Crystal	Symmetry	Case	Theory	Result	lab value
tetragonal NaLiGa2Te4	I-4, No. 82	-	DFT-PBEsol	formation energy -0.54 eV/atom	-
orthorhombic MnSTe	Pca21, No. 29	(100) surface plane, 5.9 Å thick film	DFT-PBE	E_vac − E_F 4.59 eV	-
tetragonal Ga3As2Sb	I-4m2, No. 119	(100) surface plane, 8.4 Å thick film	DFT-PBE	CBM depth below vacuum 4.03 eV	-
orthorhombic HfMo2Si6	C222, No. 21	(001) surface plane, 19.5 Å thick film	optB88-vdW	E_vac − E_F 4.48 eV	-
tetragonal Hg4ZnTe5	I-4m2, No. 119	(100) surface plane, 9.3 Å thick film	DFT-PBE	E_surf 0.12 J/m²	-
orthorhombic NbW3	Cmmm, No. 65	(010) surface plane, 4.5 Å thick film	DFT (r2SCAN)	E_surf 3.14 J/m²	-
PdTe2 (palladium ditelluride)	-	film, in (10-10) orientation,, thickness ~11 Å, S replacing the outermost Te atoms	DFT-PBEsol	computed energy gap 0.00 eV	-
InNbO4	P2/c	-	DFT (r2SCAN)	cell parameter a 4.862 angstrom; lattice parameter b 5.804 angstrom; unit-cell edge length c 5.158 angstrom	a = 4.836, b = 5.771, c = 5.144 Å (powder X-ray diffraction, on the paper's own axes)